14H-SiC (P3m1); hybrid DFT (HSE06); calculated energy gap 2.7 eV; vs expt.: SiC (4H polytype, P63mc): band gap 3.26 eV
AlPd<sub>2</sub>Y (P6<sub>3</sub>/mmc), biaxially strained by +2% in the (0001) plane, cell otherwise fixed; r2SCAN-L; calculated energy gap 0.0 eV
ZnBa<sub>2</sub>SeO<sub>6</sub> (R-3m); TASK; calculated energy gap 2.5 eV
SbSeO (I4/mmm), lattice fixed to that of SbSO; hybrid DFT (HSE06); calculated energy gap 0.0 eV
Au<sub>3</sub>Ta (P-6m2); hybrid DFT (HSE06); calculated energy gap 0.0 eV
ZnPtRuTi (F-43m); DFT (PBEsol); calculated energy gap 0.0 eV
CrBaO<sub>4</sub> (I4<sub>1</sub>/a); DFT (PBEsol); calculated energy gap 2.5 eV; vs expt.: CrBaO4 (Pnma): band gap 2.63 eV
CsGdSeS (P2/m); DFT (r2SCAN); calculated energy gap 2.0 eV